DFT results

When Ga2P2HCl (P21/m, monoclinic) is calculated with r2SCAN+rVV10, the magnetic moment is 0.00 μ_B/atom.

When Y27Ge53 (C2) is calculated with DFT-LDA, the ΔEf is -0.70 eV/atom.

When ScNiAs (F-43m, cubic) is calculated with r2SCANh, the theoretical energy band gap is 0.91 eV.

When BaSrSiO4 (P212121, orthorhombic) is calculated with a calculation of Ce³⁺'s light (PBEsol ΔSCF and a learned potential's force constants), the bandwidth of each component of the Ce³⁺ emission doublet at 300 K is 220 meV.

Experimentally, ThNF (R-3m) has a band gap of 3.0 eV (approximate experimental value). We ran HSE on ThNF (Pnma, orthorhombic) and found that its theoretical energy band gap is 4.46 eV.

We ran HSE on Y2Si2O7 (Pnma, orthorhombic) and found that its ΔEf is -3.37 eV/atom.

We ran GGA-PBEsol on NiCu26Ge3 (Pm) and found that its magnetic moment is 0.00 μ_B/atom.

When the (100) surface of W3Ni2Ir3 (Amm2) is calculated with r²SCAN, the r²SCAN adsorption energy of H2O is -0.89 eV.

When ordered Hf0.5Zr3.5Si5Se (Amm2, orthorhombic) is calculated with r²SCAN, the volume is 17.6 Å³ per atom.

We ran r²SCAN on TiV3W6Hg2 (P-1, triclinic) and found that its magnetic moment is 0.00 μ_B/atom.

We ran r2SCAN+rVV10 on BaAu2GeSe4 (I222, orthorhombic) and found that its theoretical energy band gap is 0.61 eV.

We ran HSE on Na2Si7As6 (C2/m) and found that its theoretical energy band gap is 1.14 eV.

When Zr9Ta3Pd32Al14 (Cmm2, orthorhombic) is calculated with r²SCAN, the D_calc is 9.27 g/cc, the E_compound − E_competing phases is 44 meV/atom, the E_coh per atom is 5.22 eV/atom and the density of states at the Fermi energy is 0.42 per eV per atom.

We ran r²SCAN on kagome Fe3Sn2 and found that its D_calc is 8.19 g/cc, its E_compound − E_competing phases is 70 meV/atom, its E_coh per atom is 4.03 eV/atom and its density of states at the Fermi energy is 0.53 per eV per atom.

We ran r²SCAN on Hf2SnN MAX phase and found that its volume is 16.6 Å³ per atom.

We ran r²SCAN on the (10-17) surface of Ti3Mo2Tc2 (R-3m) and found that its work function Φ is 4.60 eV.